With r2SCAN, we obtain for Al3O3N (R-3m) a volume of 9.1 Å³ per atom.

Calculations on Re2RuZn2P3 (Pnma) with r2SCAN+rVV10 yield a volume of 13.6 Å³ per atom.

With r2SCAN+rVV10, we obtain for α-VAgO3 (C2/c) a volume of 13.6 Å³ per atom. In the lab, VAgO3 (C2/c) shows a volume of 14.08 Å³/atom (diffraction).

Calculations on CsMgCl3·6H2O (C2/c) with r2SCAN yield a volume of 13.4 Å³ per atom. Experimentally, CsMgH12Cl3O6 (P1) has a volume of 13.37 Å³/atom (diffraction).

Calculations on GaCoBaN2 (P1) with r2SCAN yield a volume of 17.1 Å³ per atom.

With r2SCAN+U, we obtain for Hf2NiO6 (Pbcn) a volume of 10.6 Å³ per atom.

Calculations on Bi3Sn2Ag (Imm2) with r2SCAN+rVV10 yield a volume of 36.8 Å³ per atom.

With r2SCAN+rVV10, we obtain for Fe2PdSb6 (P21) a volume of 21.2 Å³ per atom.

With r2SCAN+rVV10, we obtain for Al2TeS4 (I4/m) a volume of 23.0 Å³ per atom.

With r2SCAN+U, we obtain for NiMg2CuO4 (Imma) a volume of 9.4 Å³ per atom.

With r2SCAN+U, we obtain for Mn7Fe16O32 (P-1) a volume of 11.1 Å³ per atom.

Calculations on AgGeSb2 (Pm) (no spin) with r2SCAN+rVV10 yield a volume of 25.4 Å³ per atom.

Calculations on Mn3Zr2Si (P63/mmc) with PBEsol yield a volume of 13.9 Å³ per atom.

With r2SCAN+U, we obtain for Cr2MnO4 (Fd-3m) a volume of 10.8 Å³ per atom. Experimentally, it has a volume of 10.72 Å³/atom (diffraction).

With r2SCAN, we obtain for Mn8Ba8O21 (C2) a volume of 13.8 Å³ per atom.

With r2SCAN+rVV10, we obtain for Zn2Y2Se5 (P42/nmc) a volume of 24.0 Å³ per atom.

With r2SCAN+U+rVV10, we obtain for TiGeO3 (R-3) a volume of 13.8 Å³ per atom.

Calculations on Ga2Ni3Sb4 (C2/m) with r2SCAN+rVV10 yield a volume of 18.6 Å³ per atom.

Calculations on Ti2NiTe5 (P-3m1) with r2SCAN+rVV10 yield a volume of 24.9 Å³ per atom.

Calculations on Mn3VTiZr (P63mc) with LDA yield a volume of 13.1 Å³ per atom.

Calculations on ScHg2Sn (I4/mmm) with r2SCAN+rVV10 yield a volume of 21.9 Å³ per atom.

With r2SCAN, we obtain for Ni9S8 (Fm-3m) a volume of 14.7 Å³ per atom.

With r2SCAN, we obtain for Ba2CuZrN3 (Cmcm) a volume of 20.9 Å³ per atom.

With r2SCAN+U, we obtain for NaLi2MnAl3O7 (R3m) a volume of 9.0 Å³ per atom.

With r2SCAN+U, we obtain for HfFeF6 (Immm) a volume of 16.8 Å³ per atom.

Calculations on Co4Fe8V3O18(PO4)3 (C2) with r2SCAN+U yield a volume of 11.6 Å³ per atom.

With r2SCAN, we obtain for Hg2AgPu5 (I4/mcm) a volume of 27.7 Å³ per atom.

Calculations on Bi4InCuBa4 (Pnma) with r2SCAN+rVV10 yield a volume of 38.4 Å³ per atom.

With r2SCAN+rVV10, we obtain for AgRu2P3 (P21/m) (no spin) a volume of 14.7 Å³ per atom.

Calculations on Bi2S5 (P63/mmc) with r2SCAN+rVV10 yield a volume of 24.4 Å³ per atom.

With r2SCAN, we obtain for Pd2Nb4Ca (I4/mmm) a volume of 18.5 Å³ per atom.

With r2SCAN, we obtain for Nb5N2 (R-3m) a volume of 14.4 Å³ per atom.